DFT results

Formula	Symmetry	Case	Theory	Result	measured
RbCsI2	P4/mmm, tetragonal	-	r2SCAN	electron effective mass 0.30 electron masses	-
tantala	Pmmn, orthorhombic	ε_biax = +1.6% in the (100) plane	PBEsol	calculated band gap 2.5 eV	unstrained Ta2O5 (Amm2): band gap 4.0 eV (powder, diffuse reflectance)